| crystal | space group | lab value | method | volume [Å³/atom] |
|---|---|---|---|---|
| cubic perovskite potassium niobium oxide | - | KNbO3 (P4mm): volume 12.98 Å³/atom (diffraction) | r2SCAN0 | 12.5 |
| SmPd₂Al₃ intermetallic | P6/mmm | volume 17.76 Å³/atom (diffraction) | BLYP | 18.8 |
| rhombohedral bismuth(III) telluride | R3̄m | volume 33.87 Å³/atom (diffraction) | DFT-PBEsol | 34.0 |
| terbium iron garnet (TbIG) | - | volume 12.02 Å³/atom (diffraction) | r2SCAN+D3 | 11.8 |
| filled skutterudite Fe₄PrP₁₂ | - | volume 14.03 Å³/atom (diffraction) | DFT-PBEsol | 13.6 |
| ZrAu2 | I4/mmm | - | r2SCAN0 | 18.5 |
| half-Heusler titanium nickel stannide | - | volume 17.47 Å³/atom (diffraction) | HSE06+D3 | 16.2 |
| tetragonal Ru₂Ge₃ | - | volume 14.76 Å³/atom (diffraction) | vdW-DF2 | 17.3 |
| ytterbium nickel phosphide (Yb₂Ni₁₂P₇) | P6̄ | volume 12.36 Å³/atom (diffraction) | PBE+D3 | 11.9 |
| barium erbium zinc oxide (BaEr₂ZnO₅) | Pnma | volume 13.61 Å³/atom (diffraction) | DFT-PBE | 13.8 |
| disodium oxide (Na₂O) | Fm3̄m | volume 14.25 Å³/atom (diffraction) | revPBE | 15.2 |
| fct iron platinum | - | volume 13.70 Å³/atom (diffraction) | r2SCANh | 13.9 |
| hexagonal terbium indate | P6₃cm | volume 14.14 Å³/atom (273 K, diffraction) | B3LYP | 14.5 |
| B2 IrLu | Pm3̄m | volume 18.50 Å³/atom (diffraction) | MACE-MPA-0 (a learned potential that was trained on PBE), at its own relaxed structure and not DFT's | 18.9 |
| B2 RhSc | Pm3̄m | volume 16.45 Å³/atom (diffraction) | MACE-MPA-0 (a learned potential that was trained on PBE), at its own relaxed structure and not DFT's | 16.8 |
| Cs2HgSn3S8 | P212121 | volume 30.25 Å³/atom (293 K, diffraction) | PBE0 | 34.0 |
| cadmium monoantimonide (CdSb) | Pbca | volume 28.46 Å³/atom (diffraction) | PET-OMat (a learned potential that was trained on PBE), at its own relaxed structure and not DFT's | 30.2 |
| VLaI₅O₁₆ | P2₁/c | volume 15.52 Å³/atom (293 K, diffraction) | r2SCAN+D3 | 15.2 |
| K3Ta2AsS11 | Cc | volume 24.22 Å³/atom (100 K, diffraction) | rVV10 | 24.7 |
| hexagonal GaInO₃ | - | volume 11.42 Å³/atom (diffraction) | DFT-HSE06 | 11.5 |
| H-phase Ti₂CS | - | volume 12.49 Å³/atom (diffraction) | vdW-DF-cx | 12.2 |
| Fe₂MnGa intermetallic | Fm3̄m | - | optB88-vdW | 11.4 |
| Ti2GeC MAX phase | P63/mmc | - | BEEF-vdW | 13.4 |
| La3CuGeSe7 | P63 | volume 25.46 Å³/atom (diffraction) | RPBE | 27.2 |